PBE run on Mn4Si3S (R3) finished: volume = 11 A^3/atom
r2SCAN run on Pb(OH)I (Pnma) finished: volume = 22 A^3/atom [measured: volume 21.56 Å³/atom (diffraction)]
r²SCAN+rVV10 run on Cs2HgTe (Fm-3m) finished: volume = 43 A^3/atom
r²SCAN+U run on K3Fe4O8 (P-4) finished: volume = 16 A^3/atom
PBE run on ZrGeTe4 (Cmc21) finished: volume = 32 A^3/atom [measured: volume 29.04 Å³/atom (150 K, diffraction)]
r2SCAN run on LiPbLuO4 (Cc) finished: volume = 12 A^3/atom
r²SCAN+D4 run on As2O3 (C2) finished: volume = 17 A^3/atom [measured: As2O3 (P21/c): volume 15.41 Å³/atom (diffraction)]
r2SCAN run on CaPd2Cd (Cmmm), nonmagnetic calculation finished: volume = 19 A^3/atom
r²SCAN+U run on LiWF4 (Cmmm) finished: volume = 12 A^3/atom
r²SCAN+rVV10 run on BaRhSi (P4/nmm) finished: volume = 28 A^3/atom
r2SCAN run on MnVS2 (P6_3mc) finished: volume = 17 A^3/atom
r2SCAN run on BiCuW2O8 (P-1) finished: volume = 13 A^3/atom [measured: BiCuW2O8 (P1): volume 13.12 Å³/atom (diffraction)]
HSE06 run on double perovskite Sr2AlTaO6 finished: volume = 12 A^3/atom
r2SCAN run on Ca3Co2Ni7 (R-3m) finished: volume = 14 A^3/atom
PBE run on BaMn2S3 (Cmcm) finished: volume = 23 A^3/atom
r2SCAN run on Li2MgW2O8 (P-1) finished: volume = 10 A^3/atom
HSEsol run on Rb2CuAuBr6 (C2/m) finished: volume = 32 A^3/atom
r2SCAN run on Ba2Cd(BO3)2 (C2/m) finished: volume = 14 A^3/atom
r2SCAN run on Sn2SbP (P4/nmm), nonmagnetic calculation finished: volume = 26 A^3/atom
PBE run on ThB12 (Fm-3m) finished: volume = 8 A^3/atom
r2SCAN run on Li2Mn2Hg13O3 (Pm) finished: volume = 22 A^3/atom
HSE06+D3 run on gamma-PdCl2 finished: volume = 22 A^3/atom [measured: PdCl2 (Pnnm): volume 23.33 Å³/atom (diffraction)]
r2SCAN run on SrOsB (P4/nmm) finished: volume = 24 A^3/atom
r²SCAN+rVV10 run on CsLuCl4 (P2/c) finished: volume = 34 A^3/atom
PBE run on PrLu3O6 (P21/m) finished: volume = 14 A^3/atom
r2SCAN run on Cu2NiMn3O8 (R-3m) finished: volume = 10 A^3/atom
r²SCAN+rVV10 run on BaSr2BN3 (P4/mmm) finished: volume = 19 A^3/atom
r²SCAN+U run on Sr2CrReO6 (I4/m) finished: volume = 12 A^3/atom
r2SCAN run on AgTaWO6 (R3) finished: volume = 13 A^3/atom
r2SCAN run on GdCuSi (P-6m2) finished: volume = 19 A^3/atom
r²SCANh run on PbGaIO6 (P312) finished: volume = 14 A^3/atom
r2SCAN run on Cr2NbWO8 (P2) finished: volume = 11 A^3/atom